| Formula | Symmetry | System | Functional | Remark | Result | expt. |
|---|---|---|---|---|---|---|
| trigonal Ti3Mo3C2P4 | P-3m1, #164 | - | DFT-PBEsol | - | heat of formation -0.69 eV/atom | - |
| ZnO | - | +4.5% shear strain between [11-20] and [0001] | PET-MAD-S 1.6 (machine-learned potential) | - | strain energy per atom 2.817 meV atom⁻¹; τ_shear 1.698 GPa | - |
| rock-salt ScS | Fm-3m | - | DFT-PBEsol | - | V/N 17.0 Å3/atom | volume 17.23 Å³/atom (diffraction) |
| trigonal Li2F | P-3m1, #164 | -1.6% uniaxial strain along [11-20] | SCAN | doubtful | D(E) averaged from about 0.2 eV below to about 0.2 eV above EF 0.121 states/eV per atom | - |
| monoclinic Ti2HfO5 | Cm, #8 | - | DFT-PBEsol | - | heat of formation -3.09 eV/atom | - |
| tetragonal Ba2AlTaO6 | P4/mmm, #123 | - | rSCAN | doubtful | effective mass of electrons 0.45 m_0 | - |
| rhombohedral ordered K0.5Na0.5I | R-3m, #166 | +1.5% biaxial strain in the (0001) plane | PET-MAD-S 1.6 (machine-learned potential) | without LO-TO splitting | maximum zone-center phonon frequency (no LO-TO splitting) 147 cm^-1 | - |
| CaSrTi2O6 | P4mm | - | DFT-PBEsol | - | heat of formation -3.25 eV/atom | - |
| hexagonal ZnGeN2 | P-6m2, #187 | at 6 GPa | DFT (LDA) | - | Fermi-surface average of vF 4.490 10⁵ m/s | - |
| Ge3SnC4 | P3m1 | - | GFN1-xTB (tight binding) | - | calculated band gap 0.00 eV | - |
| monoclinic ordered Mg0.5Zn0.5Te | Cm, #8 | - | DFT-r2SCAN | - | mh* (harmonic average over directions) 0.369 m_0 | - |
| orthorhombic CaMgAsI | Pmm2, #25 | +2% biaxial strain in the (001) plane | DFT-PBEsol | - | calculated direct band gap 1.298 eV | - |